Simulation summary

DFT-LDA gives C2F6Hg2O6S2 (P-1, #2) a volume of 14 Å³/atom. Experimentally, it has a volume of 15.53 Å³/atom (diffraction).
DFT (PBEsol) predicts that FeCo2NiPd (P-1, #2) (60% unlike-species pairs, P-1 ordering) has a formation energy of 0.0 eV/atom.
r2SCAN meta-GGA predicts that LaPtGa2 (Cmmm, #65) (-4.5% biaxial strain in (010), no Poisson relaxation) has a density of states within about 0.2 eV of the Fermi level of 0.477 states/eV per atom, an energy relative to the unstrained cell of 70.06 meV/atom and a mean in-plane stress, positive in tension of -12.78 GPa.
DFT (PBEsol) predicts that Ca3Ga2O6 (R-3c, #167) has a calculated smallest direct gap of 2.201 eV.
r2SCAN meta-GGA gives TiAl3-type TaPd3 (under 10 GPa pressure) a calculated band gap of 0.0 eV.
HSE06 hybrid DFT gives Mn2Ni3AlS8 (R-3m, #166) a net magnetic moment of 0.5 μB/atom.
r2SCAN meta-GGA gives BeCdSi2As4 (I-4, #82) a formation energy of -0.2 eV/atom.
DFT-LDA predicts that W3NbSe8 (P-6m2, #187) has a density of states within about 0.4 eV of the Fermi level of 0.230 states/eV per atom.